Simulation summary

cubic potassium aluminate by GGA-PBEsol → volume 16 Å³/atom; vs observed: KAlO2 (Pbca): volume 14.35 Å³/atom (diffraction)